Simulation summary

Crystal & Space group & Case & Theory & Remark & Result & expt. \\
\hline
alpha-cristobalite silicon(IV) oxide & - & biaxially strained by +1% in the (001) plane, cell otherwise fixed & DD-RSH-CAM & - & computed E$_{g}$ (direct) 10.80 eV & unstrained SiO2 (P42/mnm): optical gap = 8.75 eV (single crystal, 290 K, optical absorption threshold) \\
Rb$_{2}$CaCl$_{2}$I$_{2}$ & I4/mmm & under 1.5 GPa & r²SCAN & - & computed E$_{g}$ (direct) 4.823 eV & - \\
barium orthothiosilicate & Ama2 & - & HSE & - & computed E$_{g}$ (direct) 4.332 eV & - \\
LiNbO3-type zinc tin trioxide & R3c & uniaxial strain ∥ [1-100]: +1.5% & HSE & - & computed E$_{g}$ (direct) 3.068 eV & unstrained ZnSnO3 (R3c): band gap = 3.4 eV \\
Ca$_{2}$CdS$_{3}$ & Immm & - & r²SCAN & - & computed E$_{g}$ (direct) 1.222 eV & - \\
RbCsAu4P2 & I-4m2 & - & r²SCAN & - & computed E$_{g}$ (direct) 1.486 eV & - \\
KLuO2 & P63/mmc & - & TASK & - & computed E$_{g}$ (direct) 6.107 eV & - \\
GaAl$_{3}$SeTe$_{5}$ & Pm & lattice fixed to that of GaSb$_{3}$SeTe$_{5}$ & rev-vdW-DF2 & - & computed E$_{g}$ (direct) 0.591 eV & - \\
SiSe2 & P-3m1 & on the lattice of SiS2 & HSE06+D3(BJ) & - & computed E$_{g}$ (direct) 2.065 eV & - \\
2H-indium monoarsenide & - & biaxial ε$_{∥}$ = -4.5%, (0001) plane & sX-LDA & doubtful: the gap is so narrow that the bands may be crossed or inverted & computed E$_{g}$ (direct) 0.087 eV & InAs (wurtzite, P63mc): band gap = 0.44 eV (nanostructure, 300 K, polarized photocurrent spectroscopy) \\
CsKCd$_{2}$P$_{2}$ & P-3m1 & - & r2SCAN0 & - & computed E$_{g}$ (direct) 1.932 eV & - \\
ferroelectric lithium metatantalate & - & biaxial ε$_{∥}$ = +4.5%, (0001) plane & DD-r2SCANH & - & computed E$_{g}$ (direct) 5.745 eV & unstrained LiTaO3 (R3c): smallest direct gap = 4.9 eV (298 K) \\
Zr$_{2}$N$_{2}$O & I4/mmm & biaxially strained by +1.6% in the (001) plane, cell otherwise fixed & HSE & - & computed E$_{g}$ (direct) 2.925 eV & - \\
Sr$_{3}$Ga$_{3}$Ge$_{2}$SbO$_{14}$ & P321 & - & DD-r2SCANH+SOC & - & computed E$_{g}$ (direct) 6.877 eV & - \\
NaCdPS$_{4}$ & I-4 & - & HSE & - & computed E$_{g}$ (direct) 4.420 eV & - \\
Sc$_{4}$GeO$_{8}$ & C2/m & lattice fixed to that of Ga$_{4}$GeO$_{8}$ & r2SCANh & - & computed E$_{g}$ (direct) 5.266 eV & - \\
BeZn2S3 & P3m1 & at 1 GPa & TM & - & computed E$_{g}$ (direct) 2.979 eV & - \\
ScInPbI6 & P312 & - & GGA-PBEsol & - & computed E$_{g}$ (direct) 1.871 eV & - \\
Cd3Mg2SeTe4 & I-4m2 & at 2 GPa & M06-SX & - & computed E$_{g}$ (direct) 2.152 eV & - \\
YAlV$_{2}$O$_{8}$ & I-4 & - & AM05 & - & computed E$_{g}$ (direct) 2.031 eV & - \\
Tl2PdCl3Br & Amm2 & +1.6% uniaxial strain along [001] & GGA-PBEsol & - & computed E$_{g}$ (direct) 1.337 eV & - \\
Ba$_{2}$TlVO$_{6}$ & Fm-3m & - & HSE & - & computed E$_{g}$ (direct) 2.774 eV & - \\
ZnIn$_{4}$As$_{4}$S & R3m & lattice fixed to that of ZnIn$_{4}$P$_{4}$S & TASK & - & computed E$_{g}$ (direct) 1.081 eV & - \\
CsPbBr3 & I4/mcm & -0.8% biaxial strain in the (110) plane & HSE & - & computed E$_{g}$ (direct) 2.474 eV & - \\
chalcopyrite zinc germanium diphosphide & I-42d & biaxially strained by +1% in the (110) plane, cell otherwise fixed & HSEsol+SOC & - & computed E$_{g}$ (direct) 1.971 eV; strain energy E$_{s}$ 2.644 meV/atom; mean in-plane stress σ$_{∥}$ (positive = tensile) 2.114 GPa & unstrained ZnGeP2 (I-42d): smallest direct gap = 2.34 eV (300 K, reflectance spectra) \\
MgCd$_{2}$S$_{2}$Te & P3m1 & biaxially strained by +4.5% in the (0001) plane, cell otherwise fixed & HSE & - & computed E$_{g}$ (direct) 1.114 eV; strain energy E$_{s}$ 36.41 meV/atom; mean in-plane stress σ$_{∥}$ (positive = tensile) 4.251 GPa & - \\
Sc$_{2}$OSeF$_{2}$ & R-3m & - & evGW@r2SCAN & - & computed E$_{g}$ (direct) 4.451 eV & - \\
CsKYInCl$_{6}$ & R3 & - & PBE0 & - & computed E$_{g}$ (direct) 5.090 eV & - \\
In$_{2}$GaAlAs$_{3}$P & Cm & biaxial ε$_{∥}$ = +1%, (001) plane & DD-RSH-CAM & - & computed E$_{g}$ (direct) 1.258 eV & - \\
GaAl$_{2}$As$_{3}$ & I-4m2 & biaxially strained by +2.4% in the (110) plane, cell otherwise fixed & HSE & - & computed E$_{g}$ (direct) 1.822 eV & - \\
Cu2SiS3 & Imm2 & - & GGA-PBEsol & - & computed E$_{g}$ (direct) 0.206 eV & Cu2SiS3 (Cc): band gap = 2.56 eV (powder) \\
KRhSe$_{2}$ & R3m & - & HSE & - & computed E$_{g}$ (direct) 1.995 eV & - \\